Computed values

Hg2Te2Se3S [Cm] by HSE06+D3(BJ) => calculated electronic band gap 0.91 eV
triclinic CuC2NH2Br [P-1, triclinic], +1.2% biaxial strain in the (010) plane by r2SCAN+D3(BJ) => lattice parameter a 3.832 Å, b 6.785 Å, unit-cell edge length c 7.826 Å, density 3.256 g cm⁻³, mean distance to the closest neighbouring atom 1.446 Å, shortest center-to-vertex distance in the H coordination polyhedron 1.082 Å [measured: CuC2NH2Br (P-1): a = 3.901, b = 6.928, c = 7.731 Å (120 K, X-ray diffraction, on the paper's own axes)]
YScGa [P4/nmm] by r2SCAN => average DOS within approximately ±0.2 eV of the Fermi level 1.168 states/eV per atom, direction-averaged Drude plasma frequency 2.298 eV, ω_p (basal plane) 2.561 eV, Drude plasma energy ħω_p along the c axis 1.651 eV, orientation-averaged ρλ product 22.70 10⁻¹⁶ Ω m², ρλ perpendicular to the c-axis 18.36 10⁻¹⁶ Ω m²
trigonal Ga1 In2 N1 Sb2 [P3m1, trigonal] by r2SCAN (remark: doubtful) => ρ_ab (phonon-limited, 300 K) 79.88 μΩ-cm, ρ_ph(300 K) along c 245.3 μΩ-cm, λ 0.334, mean free path of electrons at room temperature 6.495 nm
tetragonal Ag2 Cd1 S4 Zr1 [I-42m, tetragonal], -0.5% biaxial strain in the (100) plane by DD-r2SCANH => calculated lowest direct band-gap energy E_dir 2.912 eV
MgSe [Pmmn] by HSE06 => calculated electronic band gap 3.58 eV [measured: MgSe (zincblende, F-43m): band gap 4.0 eV]
δ-AuSn [P6_3/mmc, hexagonal] by TM => volume 22.4 Å³/atom [measured: volume 22.35 Å³/atom (diffraction)]
cubic Au1 Ga1 Zr1 [F-43m, cubic] by WC => calculated electronic band gap 0.59 eV